Simulation summary

Compound, Symmetry, Case, expt., Theory, Remark, Result
CoTi, Pm-3m, -, -, PBEsol+DMFT, -, maximum PM-phase persistent d-shell moment 0.432 μB; maximum equal-time d-shell moment 1.625 μB
As3Cs2PRu4, Amm2, -, -, r²SCAN, -, P–neighbour distance averaged over the 4 closest atoms 2.274 Å
ordered Hg0.5Zn0.5Se(010) slab, Cm, 8.3 Å film, -, SG4, doubtful: it includes the strain energy of another functional's geometry, γ_surf 0.22 J m⁻²
CoFeNi5Pd4, Cm, -, -, r²SCAN+rVV10, -, D(E) averaged from about 0.4 eV below to about 0.4 eV above EF 0.840 states/eV per atom; degree of spin polarisation around EF -66.30 %; highest spin moment of any atom 3.276 μB
AsNb2Ta, I-4, -, -, PET-OMAD-S (machine-learned potential), -, Hill-averaged shear modulus GH 63.48 GPa; isotropic Young's modulus in the Voigt–Reuss–Hill (VRH) scheme 170.6 GPa; single-crystal elastic constant C11 247.2 GPa; single-crystal elastic constant C12 157.8 GPa; single-crystal elastic constant C13 135.9 GPa; single-crystal elastic constant C33 283.4 GPa
CsI3Yb(001) slab, Pnma, 8.3 Å film, -, PBEsol, -, E_vac − E_VBM 3.61 eV
ordered AlP0.75As0.25, Amm2, "neutral As vacancy defect (VAs), 32-atom cell, from the pure elements", -, LDA, doubtful: it includes the strain energy of another functional's geometry, defect formation energy 4.08 eV
Mn2SnF6, P-31m, "(11-20) surface, 11.1 Å film", -, r²SCAN, -, E_vac − E_VBM 5.28 eV
Ni2SbSn(11-20) slab, P-6m2, 5.9 Å film, -, PBEsol, -, D(E) averaged from about 0.2 eV below to about 0.2 eV above EF 0.541 states/eV per atom
wurtzite GaAs, P63mc, -, "GaAs (F-43m): band gap = 1.42 eV (300 K, bulk)", LDA, -, calculated largest spacing between adjacent energy levels near the Fermi level 0.294 eV; calculated energy of the lowest unoccupied state relative to the highest occupied state 0.294 eV
F6K2LiRh, Fm-3m, -, -, PBEsol, -, mass per unit volume 3.891 g/cm3; mean NN distance 2.155 Å; a-axis lattice constant 8.018 Å; K–neighbour distance averaged over the 12 closest atoms 2.835 Å
CrIr2, P-62m, -, -, PET-OMat-S (machine-learned potential), -, E_form -0.17 eV/atom
Co2PtNiCu4, P3m1, -, -, HISS, -, D(E) averaged from about 0.2 eV below to about 0.2 eV above EF 0.263 states/eV per atom; degree of spin polarisation around EF -13.21 %; highest spin moment of any atom 2.128 μB
Ru5Pt, P-6m2, -, -, PET-OMAD-S (machine-learned potential), without LO-TO splitting, highest Γ-point phonon frequency 264 cm-1
Rh2RuZr3, P4/mmm, -, -, r²SCAN, -, D(E) averaged from about 0.4 eV below to about 0.4 eV above EF 0.762 states/eV per atom
Mg2ScZn9, C2/m, "neutral Mg vacancy defect (VMg), 36-atom cell, from the pure elements", -, LDA, doubtful: it includes the strain energy of another functional's geometry, defect formation energy 1.41 eV
Ca2WO5, C2, -, -, WC, doubtful: it includes the strain energy of another functional's geometry, E_form -2.77 eV/atom
AuNi2PtSc4, R-3m, -, -, PET-OMat-S (machine-learned potential), -, V/N 17.5 Å³ per atom
MnFe2Co3, Cmmm, "(010) surface, 12.0 Å film", -, r²SCAN, -, work function Φ 4.56 eV
Co7Ge6Zr4, Im-3m, "Sb incorporated on the Ge sublattice (SbGe), 1 in 12", -, r²SCAN, -, a-axis lattice constant 7.865 Å; mean dopant-site bond length (CN = 5) 2.527 Å; ΔV_atom/V_atom 1.524 %
HfSe6TiZr, Cm, -, -, r²SCAN+rVV10, doubtful: it includes the strain energy of another functional's geometry, E_form -1.46 eV/atom
Ba5Pd2Sn, Fmmm, "neutral interstitial H (H(i)), 32-atom cell", -, MS1, "doubtful: the moment doesn't fit the electron count, so bands are partly filled on this k-mesh", total magnetization of the cell 2.228 μB; highest spin moment of any atom 0.029 μB
RbZn2BO3Br2, R32, -, "a = 4.982, c = 29.2 Å (single crystal, 293 K, single-crystal X-ray diffraction)", HSE06, -, a-axis lattice constant 4.994 Å; c-axis length 29.80 Å
AlMoO6Sr2, Fm-3m, "neutral O self-interstitial (O(i)), 40-atom cell, from the pure elements", -, r²SCAN, -, defect formation energy 1.34 eV
SrAgIn2, Cmcm, -, -, r²SCAN+SOC, -, D(E) averaged from about 0.4 eV below to about 0.4 eV above EF 0.355 states/eV per atom
C2N2H5Cl, Cmc21, "sheet, 3 layers", -, TASK, -, calculated Eg^dir 4.487 eV
CeInPd2(10-10) slab, P6_3/mmc, 8.0 Å film, -, HSE12s, doubtful: it includes the strain energy of another functional's geometry, γ_surf 0.23 J m⁻²
Ba2OHI, C2/m, "(100) surface, 6.1 Å film", -, LDA, doubtful: it includes the strain energy of another functional's geometry, γ_surf 0.40 J m⁻²
AuCuGa2O4, P-6m2, -, -, r²SCAN, -, conduction-band effective mass 0.46 mₑ
AlRh2Ta, P4/mmm, -, -, PBEsol, -, D(E) averaged from about 0.2 eV below to about 0.2 eV above EF 0.504 states/eV per atom; mean Fermi velocity ⟨vF⟩ 5.901 10⁵ m/s; Hill-averaged shear modulus GH 117.7 GPa; isotropic Young's modulus in the Voigt–Reuss–Hill (VRH) scheme 302.9 GPa; single-crystal elastic constant C11 412.3 GPa; single-crystal elastic constant C12 127.7 GPa
barium thiosilicate, P2_1/m, "neutral interstitial Li (Li(i)), 28-atom cell", -, PBEsol, doubtful: the cell may not be fully relaxed, calculated largest spacing between adjacent energy levels near the Fermi level 2.614 eV
Y6SiS5, C2/m, -, -, TM, -, D(E) averaged from about 0.4 eV below to about 0.4 eV above EF 0.381 states/eV per atom